Calculated properties

- CaMgFe4O8 (R3m): PBE net moment 0.58 μB per atom
- Ag2CoAl (Fm-3m): PBE net moment 0.34 μB per atom
- Pr2CN2O2 (P-3m1, trigonal): PBE net moment 0.57 μB per atom
- MnRbTe2 (I-4m2, tetragonal): r2SCAN net moment 1.00 μB per atom
- awaruite (FeNi3): optB86b-vdW net moment 1.17 μB per atom [expt.: saturation moment per atom = 1.2 μB (Cu3Au type, 0 K, ordered state)]
- Sb2RuCoO6 (P4mm, tetragonal): rev-vdW-DF2 net moment 0.33 μB per atom
- CuCo (P-6m2, hexagonal), biaxially strained by +2.25% in the (10-10) plane: PBE net moment 0.83 μB per atom
- L12 Pt3Fe (Pm-3m): revPBE (remark: not the ground state) net moment 1.08 μB per atom [expt.: Fe0.25Pt0.75 (alloy, Fm-3m): saturation moment per atom = 0.94 μB (4.2 K, magnetization)]
- NiMnPd2O4 (C2/m, monoclinic): HSE06 net moment 0.64 μB per atom
- Ni2Co3Fe3 (Pmmm, orthorhombic): optB88-vdW net moment 1.73 μB per atom
- Ni4PtCoMn2 (Pmm2, orthorhombic): PBEsol net moment 1.11 μB per atom
- NaFeO2 (R-3m), spins alternating (10-11) planes: LDA net moment 0.00 μB per atom
- NbTiO4 (I-4m2, tetragonal), uniaxial strain ε = +0.8% along [110]: WC net moment 0.08 μB per atom
- TiFe2PbO6 (R3, rhombohedral), +1% biaxial strain parallel to (0001), zero out-of-plane strain: PBEsol net moment 0.00 μB per atom
- MnCl2 (manganese(II) chloride) (C2/m, monoclinic), biaxially strained by -3.6% in the (001) plane: LDA net moment 0.00 μB per atom
- Co3Pd3In2Sb2 (Pmm2): PBE+rVV10L net moment 0.25 μB per atom
- Cu2Pt3Co3 (R3m, rhombohedral): PBE net moment 0.77 μB per atom
- beta-copper pyrophosphate: PBEsol net moment 0.16 μB per atom
- FeRuBi2O6 (C2/m, monoclinic), P = 1.5 GPa: AM05 net moment 0.46 μB per atom
- CrHfN2 (P3m1, trigonal): PBEsol (remark: not the ground state) net moment 0.51 μB per atom
- MnLiSeTe (Cm, monoclinic): LAK net moment 0.00 μB per atom
- R-phase bismuth ferrite, biaxially strained by +2.25% in the (0001) plane: PBEsol net moment 0.00 μB per atom [expt.: BiFeO3 (perovskite): saturation moment per atom = 0.01 μB (in a saturating field, 5 K, weak ferromagnetism of canted antiferromagnet, epitaxial film, SQUID magnetometry)]
- VAsBr (Cmmm), at 2 GPa: HSE03 net moment 0.11 μB per atom
- FeRbH4 (P4/mmm, tetragonal): LDA (remark: not the ground state) net moment 0.00 μB per atom
- GdScO3 (gadolinium scandate) (P3m1, trigonal): PBE0 net moment 1.40 μB per atom
- Co7Mn (P4/mmm, tetragonal), biaxially strained by +3% in the (001) plane: PBEsol net moment 1.86 μB per atom
- Sn4Ir3Fe (R3, rhombohedral), biaxially strained by +1.6% in the (0001) plane: RPBE (remark: not the ground state) net moment 0.21 μB per atom
- CoAl2 (P-3m1), at 4 GPa: WC net moment 0.11 μB per atom
- MnFePtNi (P4mm): r2SCAN net moment 2.03 μB per atom
- NiPtCoFe (Pmmm, orthorhombic), biaxially strained by +1% in the (001) plane: PBE net moment 1.40 μB per atom [expt.: unstrained Fe0.25Co0.25Ni0.25Pt0.25 (alloy, Fm-3m): saturation moment per atom = 1.456 μB (50 K, isothermal magnetization curve)]
- Mn3FeCu3O8 (P-1): PBE+U net moment 0.01 μB per atom
- RuV2TiO6 (R3, rhombohedral): LDA net moment 0.40 μB per atom